DFT results

| Crystal | Space group | System | Functional | Remark | Result | expt. |
|---|---|---|---|---|---|---|
| ZnHg2STe2 | Cm | Sb replacing Te (Sb_Te) (site 2 of 4), 1-in-12 replacement | HSE06 | doubtful: the moment doesn't fit the electron count, so bands are partly filled on this k-mesh | computed gap between filled and empty levels 0.000 eV; net spin moment of the cell 0.511 μB; largest spin moment on one atom 0.097 μB | - |
| ordered AlP0.4As0.6 | C2 | (100) slab, film 17.7 angstroms in thickness | r2SCAN+D4 | - | ionization energy 5.14 eV | - |
| Al3Ga2CuY3 | P31m | - | r2SCAN+SOC | - | density of states within about 0.4 eV of the Fermi level 0.380 states/eV per atom | - |
| rutile vanadium dioxide | P42/mnm | (101) slab, film 9.5 angstroms in thickness | HSE03 | doubtful | computed band gap 0.54 eV | bulk VO2 (phase not stated): band gap 0.6 eV (insulating phase) |
| ZrNb4VIr2 | P-4m2 | - | PET-MAD-S 1.6 (machine-learned potential) | - | formation energy -0.43 eV per atom | - |
| TiSe2 | Fd-3m | (001) surface, 5.0 Å film | HISS | - | computed band gap 1.52 eV | bulk TiSe2 (1T, normal state (1x1x1), P-3m1): band gap 0.08 eV (300 K, ARPES) |
| ordered Ca2NCl0.5I0.5 | R-3m | (11-20) slab, film 9.2 angstroms in thickness | HSE06 | - | ionization energy 3.78 eV | - |
| VMoS4 | - | neutral vanadium on the Mo site in a sheet, 36 atoms per supercell | r2SCAN+SOC | - | density of states within about 0.4 eV of the Fermi level 0.522 states/eV per atom | - |